DFT (LDA) predicts that rhombohedral CuBiSe2 (space group R-3m) has a DOS near E_F (about ±0.2 eV) of 0.148 states/eV per atom and an average Fermi velocity of 5.472 10⁵ m/s.
DFT-PBEsol gives monoclinic AgCu3Ni2Sn2 (space group Pm) ((001) plane strained biaxially by +2%) a DOS near E_F (about ±0.2 eV) of 0.451 states/eV per atom, an energy relative to the unstrained structure of 7.064 meV atom⁻¹ and an average in-plane normal stress (+ tensile, − compressive) of 3.919 GPa.
DFT-PBE predicts that cubic elemental tantalum (Ta) (space group Fm-3m) has a DOS near E_F (about ±0.2 eV) of 1.226 states/eV per atom, an average Fermi velocity of 5.549 10⁵ m/s and an E − E_bcc of 238.2 meV atom⁻¹.
DFT (LDA) gives hexagonal WAsBr (space group P-6m2) (at a pressure of 6 GPa) a DOS near E_F (about ±0.2 eV) of 0.710 states/eV per atom.
DFT-PBEsol predicts that cubic AuSn2 (space group Fm-3m) has a DOS near E_F (about ±0.2 eV) of 0.538 states/eV per atom.
rev-vdW-DF2 predicts that monoclinic ordered Ga0.5Al0.5 (space group Cm) ([001]–[010] shear strain: +4.5%) has a DOS near E_F (about ±0.2 eV) of 0.389 states/eV per atom.
revPBE gives cubic Ni2ZnPb (space group Fm-3m) a DOS near E_F (about ±0.2 eV) of 0.605 states/eV per atom and an average Fermi velocity of 5.317 10⁵ m/s.
DFT-PBEsol predicts that rhombohedral MgSiPAs (space group R3m) has a DOS near E_F (about ±0.2 eV) of 0.379 states/eV per atom and an average Fermi velocity of 3.465 10⁵ m/s.
r2SCAN+rVV10 gives tetragonal Cu2NF (space group P-4m2) (at a pressure of 15 GPa) a DOS near E_F (about ±0.2 eV) of 0.286 states/eV per atom and an average Fermi velocity of 3.815 10⁵ m/s.
r2SCAN+rVV10 gives monoclinic CoPt3GeSi3 (space group Pm) ((010) plane strained biaxially by -1%) a DOS near E_F (about ±0.2 eV) of 0.255 states/eV per atom, an energy relative to the unstrained structure of 2.321 meV atom⁻¹ and an average in-plane normal stress (+ tensile, − compressive) of -2.532 GPa.
SCAN gives orthorhombic In2BN2As (space group Imm2) a DOS near E_F (about ±0.2 eV) of 0.015 states/eV per atom.
DFT-PBE gives β-iron monoboride (alternating spin-up and spin-down (010) planes) a DOS near E_F (about ±0.2 eV) of 0.844 states/eV per atom and a largest local spin magnetic moment μ_spin of 1.051 Bohr magnetons. As measured, FeB (Pnma) has an ordered moment of 1.1 μB (for Fe, 4 K, magnetisation).
DFT-PBE gives tetragonal KLaNb2Se6 (space group P4/mmm) (remark: doubtful) a DOS near E_F (about ±0.2 eV) of 0.501 states/eV per atom.
WC predicts that hexagonal tungsten monophosphide (WP) (space group P-6m2) has a DOS near E_F (about ±0.2 eV) of 0.382 states/eV per atom and an average Fermi velocity of 6.813 10⁵ m/s.
DFT-PBE gives orthorhombic TaNbAsP (space group Imm2) (at a pressure of 5 GPa) a DOS near E_F (about ±0.2 eV) of 0.164 states/eV per atom.
DFT-r2SCAN predicts that Ga4As3Bi (space group Pmm2) (+1.5% biaxial strain in the (001) plane) has a DOS near E_F (about ±0.2 eV) of 0.006 states/eV per atom, an energy relative to the unstrained structure of 3.485 meV atom⁻¹ and an average in-plane normal stress (+ tensile, − compressive) of 1.501 GPa.